Calculated properties

Compound & Space group & Case & Method & Remark & Result & lab value \\
\hline
LaFeSnN & P4/nmm & AFM, alternating (100) planes & HSE06 & - & largest single-site spin moment (m_max) 3.000 μB & - \\
ScCu2Ni2In & P-4m2 & - & PET-OMat-S (machine-learned potential) & - & second-order elastic constant C44 62.37 GPa; ν_VRH 0.312; isotropic aggregate V_P 4.920 km s⁻¹; v_t (polycrystal) 2.570 km s⁻¹; elastic-constant Debye temperature T_D 353.6 K & - \\
RbAmO2F2 & R-3m & (11-20)-plane biaxial strain: +2.25%, cell clamped out of plane & HSE12s & - & largest single-site spin moment (m_max) 3.603 μB & - \\
PdSn & Pnma & -0.75% uniaxial strain along [100] & r2SCAN & - & a-axis lattice constant 6.104 Å; b 3.935 Å; cell parameter along the c axis 6.496 Å; volumetric mass density 9.584 g cm⁻³; avg. NN distance r_NN 2.665 Å; shortest bond length from Sn to its first coordination sphere 2.665 Å & PdSn (oP8, Pnma): a = 6.13 Å (on the paper's own axes) \\
LiLaPt2Al2 & P-3m1 & - & PBEsol & - & mean atomic volume 18.5 Å3/atom & - \\
Cs2RuCl5Br & I4mm & -1.5% uniaxial strain parallel to [100] & r2SCAN & - & mean atomic volume 30.7 Å3/atom & - \\
Cd5Be3Se6Te2 & R3m & - & r2SCAN & - & mean atomic volume 25.8 Å3/atom & - \\
Ta7Mo & P4/mmm & - & r2SCAN & - & density of states within about 0.2 eV of the Fermi energy 1.178 states/eV per atom & - \\
ScMnCl5 & C2/c & - & HISS & doubtful & average electron effective mass 2.03 mₑ & - \\
LiMgCoPb & F-43m & - & r2SCAN & doubtful & largest single-site spin moment (m_max) 1.759 μB & - \\
Al2GeSe & I-42d & (001)-plane biaxial strain: -2.4% & optB88-vdW & - & theoretical electronic band gap 1.29 eV & - \\
ordered RbI1.5Br0.5 & C2/m & in the K2I3Br lattice & PBEsol & - & average electron effective mass 0.62 mₑ & - \\
FeRuZn6 & Cmcm & shear strain of +1.5% between the [010] and [001] directions & HSE06 & - & theoretical electronic band gap 0.00 eV & - \\
Ag8In3 & C2/m & shear strain of +2.4% between the [100] and [010] directions & BEEF-vdW & - & density of states within about 0.4 eV of the Fermi energy 0.280 states/eV per atom & - \\
AuSn2Bi & R-3m & - & r2SCAN & - & mean atomic volume 28.5 Å3/atom & - \\
CO2 & Pbcn & pressurized to 1.5 GPa & HSE06+D3 & - & average electron effective mass 0.71 mₑ & - \\
MgCl2 & - & sheet, +1% biaxial strain in its plane & PBEsol & - & CBM depth below vacuum 2.26 eV & - \\
NbW5Mo & Fmm2 & - & PET-OMat-S (machine-learned potential) & - & mean atomic volume 16.4 Å3/atom & - \\
TiIrRhGa & I-4m2 & - & PET-MAD-S 1.6 (machine-learned potential) & without LO-TO splitting & highest optical phonon frequency at Γ 260 cm^-1 & - \\
ordered Zr0.5Ti0.5Co & Fm-3m & (111)-plane biaxial strain: -0.8% & r2SCAN & - & a-axis lattice constant 6.193 Å; volumetric mass density 7.187 g cm⁻³; avg. NN distance r_NN 2.671 Å; shortest bond length from Zr to its first coordination sphere 2.676 Å; largest Zr–ligand distance in the first coordination shell 2.700 Å; strain along the (111) plane normal 0.722 % & - \\
PtVMoS6 & Cm & on the lattice of PtVMoSe6 & rev-vdW-DF2 & - & theoretical electronic band gap 0.00 eV & - \\
W4Ta3ReSn4 & Amm2 & - & r2SCAN & - & ΔE_f 0.07 eV/atom & - \\
TaNbAs2 & Imm2 & +2.4% biaxial strain in the (001) plane & r2SCAN & - & theoretical electronic band gap 0.00 eV & - \\
BiTe & P63/mmc & - & HSE06 & doubtful: it includes the strain energy of another functional's geometry & ΔE_f -0.02 eV/atom & BiTe (P-3m1): formation enthalpy = -34 kJ/mol (298 K, EMF of concentration cells) \\